Within CAM-B3LYP, cesium silver indium chloride (Cs2AgInCl6) [I4/mmm] is found to have a theoretical widest band gap in the vicinity of the Fermi level of 5.202 eV and a theoretical HOMO-LUMO energy gap ΔE$_{HL}$ of 5.202 eV. Within DD-RSH-CAM, Te$_\text{Se}$ in Na$_{2}$H$_{4}$NiSe$_{2}$O$_{10}$ [No. 2] (1 in 4) is found to have a theoretical widest band gap in the vicinity of the Fermi level of 7.457 eV, a theoretical HOMO-LUMO energy gap ΔE$_{HL}$ of 7.457 eV, a net spin magnetisation per cell of 4 Bohr magnetons and a maximum local spin moment of 1.871 Bohr magnetons. ZrVO$_{4}$ (zirconium vanadium oxide) [No. 13] was studied in PBE0 (remark: doubtful), where its theoretical widest band gap in the vicinity of the Fermi level equals 3.150 eV. Within DFT-HSE06, Ga$_{6}$Al$_{9}$AsP$_{11}$Sb$_{3}$ [No. 5] is found to have a theoretical widest band gap in the vicinity of the Fermi level of 1.421 eV and a theoretical HOMO-LUMO energy gap ΔE$_{HL}$ of 1.421 eV. Within r2SCANh, Na$_\text{Ca}$ in Ca$_{2}$Ta$_{2}$O$_{7}$ (calcium tantalum oxide) [No. 227] (1 in 8) is found to have a theoretical widest band gap in the vicinity of the Fermi level of 2.983 eV, a theoretical HOMO-LUMO energy gap ΔE$_{HL}$ of 0.901 eV, a net spin magnetisation per cell of 1 Bohr magnetons and a maximum local spin moment of 0.454 Bohr magnetons. Within DFT-HSE06, In substituting for Si in Mg2SnSiN4 [I-42m] (1 in 5) is found to have a theoretical widest band gap in the vicinity of the Fermi level of 2.527 eV and a theoretical HOMO-LUMO energy gap ΔE$_{HL}$ of 0.000 eV. chalcopyrite CuBS$_{2}$ was studied in DFT-HSE06, where its theoretical widest band gap in the vicinity of the Fermi level equals 2.786 eV and its theoretical HOMO-LUMO energy gap ΔE$_{HL}$ equals 2.786 eV. As measured, CuBS2 (I-42d) has a band gap of 3.61 eV (powder, UV-Vis diffuse reflectance). Neutral V$_\text{Zn}$ (site 8 of 8) in Zn$_{8}$SSe$_{7}$ [No. 160] (48-atom cell) was studied in PBEsol+D3 (remark: doubtful: the moment doesn't fit the electron count, so bands are partly filled on this k-mesh), where its theoretical widest band gap in the vicinity of the Fermi level equals 0.975 eV and its theoretical HOMO-LUMO energy gap ΔE$_{HL}$ equals 0.000 eV. Within DFT-PBEsol, Te substituting for Al (4-fold site) in sillimanite (Al2SiO5) [Pnma] (1 in 16) (remark: doubtful: the cell isn't fully relaxed) is found to have a theoretical widest band gap in the vicinity of the Fermi level of 2.562 eV and a theoretical HOMO-LUMO energy gap ΔE$_{HL}$ of 0.671 eV. Experiment gives undoped Al2SiO5 (Pnma) a band gap of 9.1 eV (single crystal, XPS valence edge plus core-level electron energy loss onset). Within DFT-HSE06, Cd$_{5}$SSe$_{3}$Te [No. 8] is found to have a theoretical widest band gap in the vicinity of the Fermi level of 0.798 eV and a theoretical HOMO-LUMO energy gap ΔE$_{HL}$ of 0.798 eV. Within DFT-PBEsol, Sr$_{6}$Hf$_{6}$HO$_{17}$ [No. 97] (remark: doubtful: the moment doesn't fit the electron count, so bands are partly filled on this k-mesh) is found to have a theoretical widest band gap in the vicinity of the Fermi level of 3.950 eV and a theoretical HOMO-LUMO energy gap ΔE$_{HL}$ of 0.000 eV. Within DFT-HSE06, CdZn5S3Se3 [R3] is found to have a theoretical widest band gap in the vicinity of the Fermi level of 2.256 eV and a theoretical HOMO-LUMO energy gap ΔE$_{HL}$ of 2.256 eV. GeS$_{2}$ [No. 122] was studied in DD-r2SCANH, where its theoretical widest band gap in the vicinity of the Fermi level equals 4.208 eV and its theoretical HOMO-LUMO energy gap ΔE$_{HL}$ equals 4.208 eV. Measurements on GeS2 (phase not stated) find a band gap of 3.4 eV. Within r2SCAN+D3(BJ), neutral H$_\text{i}$ in In$_{3}$Ga$_{4}$AlAs$_{8}$ (indium gallium aluminum arsenide) [No. 38] (32-atom cell) is found to have a theoretical widest band gap in the vicinity of the Fermi level of 0.526 eV and a theoretical HOMO-LUMO energy gap ΔE$_{HL}$ of 0.000 eV. Si$_\text{P}$ in AgZnPO$_{4}$ [No. 82] (1 in 5) was studied in DFT-HSE06, where its theoretical widest band gap in the vicinity of the Fermi level equals 3.082 eV, its theoretical HOMO-LUMO energy gap ΔE$_{HL}$ equals 0.289 eV, its net spin magnetisation per cell equals 1 Bohr magnetons and its maximum local spin moment equals 0.125 Bohr magnetons. LaLuO3 [Pnma] was studied in DD-RSH-CAM, where its theoretical widest band gap in the vicinity of the Fermi level equals 7.706 eV and its theoretical HOMO-LUMO energy gap ΔE$_{HL}$ equals 7.706 eV. Measurements on LaLuO3 (Pnma) find an optical gap of 5.6 eV (perovskite). In$_{5}$Al$_{2}$Sb$_{7}$ (indium aluminum antimonide) [No. 1] was studied in DFT-HSE06, where its theoretical widest band gap in the vicinity of the Fermi level equals 0.861 eV and its theoretical HOMO-LUMO energy gap ΔE$_{HL}$ equals 0.861 eV. Cs$_{3}$ReO$_{5}$ (cesium rhenium oxide) [No. 63] was studied in MN15, where its theoretical widest band gap in the vicinity of the Fermi level equals 5.799 eV and its theoretical HOMO-LUMO energy gap ΔE$_{HL}$ equals 5.799 eV. Within DD-RSH-CAM, Sc$_{3}$InAl$_{2}$N$_{6}$ (scandium indium aluminum nitride) [No. 12] is found to have a theoretical widest band gap in the vicinity of the Fermi level of 2.837 eV and a theoretical HOMO-LUMO energy gap ΔE$_{HL}$ of 2.837 eV. Ge$_\text{N}$ (3-fold site) in HgCN$_{2}$ [No. 14] (1 in 16) was studied in r2SCAN+rVV10, where its theoretical widest band gap in the vicinity of the Fermi level equals 1.831 eV and its theoretical HOMO-LUMO energy gap ΔE$_{HL}$ equals 0.000 eV. YSeO$_{3}$F [No. 14] was studied in evGW@r2SCAN, where its theoretical widest band gap in the vicinity of the Fermi level equals 7.402 eV and its theoretical HOMO-LUMO energy gap ΔE$_{HL}$ equals 7.402 eV. Within OFR2, H$_\text{O}$ (site 3 of 4) in CaAl$_{2}$O$_{4}$ (calcium aluminum oxide) [No. 11] (1 in 16) is found to have a theoretical widest band gap in the vicinity of the Fermi level of 4.470 eV and a theoretical HOMO-LUMO energy gap ΔE$_{HL}$ of 0.590 eV. A substitutional Bi impurity at the Ir site in honeycomb IrLi$_2$O$_3$ (substitution level 1/6) was studied in r2SCAN+D3(BJ)-ATM, where its theoretical widest band gap in the vicinity of the Fermi level equals 1.262 eV and its theoretical HOMO-LUMO energy gap ΔE$_{HL}$ equals 0.349 eV. Measurements on undoped IrLi2O3 (C2/m) find a band gap of 0.34 eV (optical conductivity onset). Within r2SCAN+D3(BJ), neutral V$_\text{Se}$ (site 7 of 10) in Zr$_{2}$TiSn$_{2}$Se$_{10}$ (zirconium titanium tin selenide) [No. 156] (45-atom cell) is found to have a theoretical widest band gap in the vicinity of the Fermi level of 0.322 eV and a theoretical HOMO-LUMO energy gap ΔE$_{HL}$ of 0.322 eV.